Simulation summary

Compound & Space group & Case & Functional & Remark & Result & measured \\
\hline
(112̄0) Sn₂CGe surface & R3m & film 5.8 angstroms in thickness & PBEsol & - & ionization potential 4.39 eV & - \\
(112̄0) EuZn₂P₂ surface & P3̄m1 & film 4.0 angstroms in thickness & PBEsol & - & surface energy 0.87 J/m2 & - \\
In₂AlAsSb₂ & P3m1 & Se-for-Sb substitution (next to 1 Al and 3 In), substitution level 1/8 & r2SCAN & doubtful & density of states within about 0.4 eV of the Fermi level 0.137 states/eV per atom & - \\
Co3Ge2 & P-6m2 & (11-20) surface, 3.9 Å film & LDA & - & work function 4.69 eV & - \\
Na2Pt & P63/mmc & (10-10) surface, 8.5 Å film & PBEsol & doubtful & surface energy 0.39 J/m2 & - \\
ScIn₃Al₂N₆ & P3m1 & neutral In-site vacancy (site 3 of 3), cell size N_atoms = 36 & PBEsol & - & mean outward shift of the defect site's first shell of neighbours 0.152 Å; largest shift of a host atom 0.271 Å & - \\
CaAu₅ & F4̄3m & neutral Ca-site vacancy, cell size N_atoms = 24 & PBEsol & - & mean outward shift of the defect site's first shell of neighbours -0.034 Å; largest shift of a host atom 0.397 Å & - \\
Sc₆NiTe₂ & P31m & Se-for-Te substitution, substitution level 1/6 & PBEsol & - & density of states within about 0.4 eV of the Fermi level 1.099 states/eV per atom & - \\
SiSe₂ & I4̄2d & - & SevenNet-l3i5+D3(BJ) (machine-learned potential) & - & elastic constant C44 29.30 GPa; Poisson's ratio (Hill average) 0.224; longitudinal speed of sound in a polycrystal 3.449 km/s; transverse speed of sound in a polycrystal 2.056 km/s; elastic Debye temperature 231.7 K & - \\
(001) rock-salt AlAs surface & - & film 7.9 angstroms in thickness & PBE+D3(BJ) & - & density of states within about 0.2 eV of the Fermi level 0.538 states/eV per atom & - \\
cristobalite-type GeO₂ & P4₁2₁2 & neutral O self-interstitial, supercell of 24 atoms, under germanium-rich conditions & PBE & - & formation energy 4.06 eV & - \\
gamma-TiAl & P4/mmm & (110) surface, 12.0 Å film & PBE & - & density of states within about 0.2 eV of the Fermi level 0.945 states/eV per atom & - \\
(001) B1 SrO surface & - & film 15.6 angstroms in thickness & PBE & - & theoretical smallest direct gap 2.433 eV & SrO (Fm-3m): smallest direct gap = 5.79 eV (at X, at an unstated temperature, by optical measurements, on a single crystal) \\
Zn₂SnSiO₆ & R3 & - & HSE06+D3(BJ)-ATM & - & theoretical widest gap near the Fermi level 4.314 eV; theoretical gap between filled and empty levels 4.314 eV & - \\
In4Al2As3Sb3 & Cm & - & PBE+D3(BJ) & doubtful: it includes the strain energy of another functional's geometry & formation energy -0.11 eV/atom & - \\
(112̄0) Si₂CGe surface & P3m1 & film 3.4 angstroms in thickness & r2SCAN & - & ionization potential 5.07 eV & - \\
ordered Si₂.₅Ge₀.₅N₄ & I4̄ & - & LDA & doubtful & hole mass (harmonic mean over directions) 1.377 m_e & - \\
(100) In₂GaAs₃ surface & I4̄m2 & film 6.3 angstroms in thickness & HSE06 & - & theoretical band gap 0.81 eV & - \\
(112̄0) ordered Hg₀.₅Zn₀.₅S surface & R3m & film 7.9 angstroms in thickness & PBEsol & - & theoretical smallest direct gap 1.413 eV & - \\
TaNbC & Cm & P-for-C substitution (site 2 of 2), doped with 16.7% phosphorus & PBE & - & density of states within about 0.4 eV of the Fermi level 0.407 states/eV per atom & - \\
(110) PdSn₄ surface & Ccce & film 5.6 angstroms in thickness & PBEsol & - & surface energy 0.63 J/m2 & - \\
vacancy-ordered double perovskite Cs₂PtI₆ & - & neutral Cs-site vacancy, vs. pure elements, 36 atoms/cell & PBEsol & doubtful & formation energy 4.12 eV & - \\
In2CS & R3m & (11-20) surface, 7.7 Å film & PBEsol & - & ionization potential 4.98 eV & - \\
Li₄AlTaO₆ & Amm2 & - & SevenNet-0 (machine-learned potential) & - & lowest optical phonon at the zone centre (negative if imaginary) 140.0 cm⁻¹ & - \\